Simulation summary

formula & symmetry & system & method & result & experimental value \\
\hline
α-molybdenum trioxide & Pnma & - & r²SCAN+D4 & density 4.76 g/cm³; energy above competing phases 26 meV/atom & density 4.696 g/cm³ (299 K) \\
Ga$_2$SbAs & I-42d & - & r²SCAN+rVV10 & theoretical band gap 0.69 eV & GaAs0.5Sb0.5 (alloy, F-43m): band gap 0.81 eV \\
Dy$_{12}$Ge$_5$S$_{28}$ & P1 & - & r²SCAN+rVV10 & volume 21.1 Å³ per atom & - \\
TbVO$_4$ (terbium vanadate) & I4$_1$/a & - & r2SCAN & bulk modulus 159 GPa & bulk modulus 163 GPa (powder, high-pressure XRD in neon) \\
Y$_2$Hf$_2$N$_3$ & C2/m & - & r²SCAN+rVV10 & shear modulus 116 GPa; Young's modulus 282 GPa & - \\
Mg8Sn8BiSb15 & C2 & - & HSEsol & formation energy -0.18 eV per atom & - \\
Ta$_2$VC$_2$ & R-3m & pair: Ta V & a learned potential & cost of the cheapest exchange of two atoms by a learned potential, in cells that it relaxed and DFT didn't -0.02 eV; height of the lowest other order in the smallest cells, or in any if it lies clearly below the crystal, by a learned potential, in cells that it relaxed and DFT didn't -34 meV per atom & - \\
Ag$_2$MgSnTe$_4$ & I-4 & - & r2SCAN & electronic permittivity by r2SCAN 9.35 & - \\